compound & symmetry & system & measured & theory & remark & result \\
\hline
γ-tungsten oxide (W18O49) & - & - & - & optB86b-vdW & - & spin moment per W atom 0.00 μ_B \\
L12 NbRh3 & - & - & - & revTPSS & - & formation energy per atom -0.54 eV atom⁻¹ \\
hcp scandium & - & - & longitudinal speed of sound 5.57 km/s (polycrystal, transducer transit time), transverse speed of sound 3.07 km/s, Debye temperature 345 K (calorimetric) & revTPSS & - & longitudinal velocity of sound 5.75 km s⁻¹; shear wave velocity 3.31 km s⁻¹; T_D 378 K \\
cesium tetrachloromercurate & Pnma, no. 62 & - & a = 9.82, b = 7.607, c = 13.422 Å (orthorhombic, 300 K, powder XRD, on the paper's own axes) & revPBE & - & lattice parameter a 10.289 Å; lattice parameter b 8.200 Å; c-axis length 14.722 Å \\
cubic perovskite calcium zirconate & - & - & volume 12.99 Å³/atom (diffraction) & revPBE & - & average volume per atom 14.4 Å3/atom \\
In1 Nd4 S9 Sb1 & P43212, no. 96 & - & - & revPBE+D3 & - & formation energy per atom -1.65 eV atom⁻¹ \\
kagome metal CsTi3Bi5 & - & - & - & SCAN & - & rigidity modulus μ of the isotropic aggregate 15.8 GPa; E_iso 39.4 GPa; orientation-averaged Poisson's ratio 0.249; single-crystal elastic constant C11 87.3 GPa; single-crystal elastic constant C12 35.1 GPa; single-crystal elastic constant C13 12.2 GPa \\
Er2CdS4 spinel & - & on the r2SCAN structure & band gap 1.8 eV (spinel) & B3LYP & 4f levels left out & theoretical VBM–CBM gap 2.46 eV \\
M'-type yttrium tantalate & - & - & volume 12.25 Å³/atom (diffraction) & GGA-PBEsol & - & average volume per atom 12.1 Å3/atom \\
PbCl2-type stannous chloride & - & on the r2SCAN+rVV10 structure & band gap 3.9 eV & QSGW with the vertex & - & theoretical VBM–CBM gap 5.16 eV \\
hexagonal Na3Sb & P63/mmc & on the r2SCAN+rVV10 structure & band gap 1.1 eV (hexagonal, Na3As type, n-type) & an optimally tuned hybrid with spin-orbit coupling & - & theoretical minimum direct band gap 1.29 eV \\
D024 TiNi3 & - & - & a = 5.103, c = 8.272 Å (D0_24) & GGA-PBEsol & - & lattice parameter a 5.037 Å; c-axis length 8.212 Å \\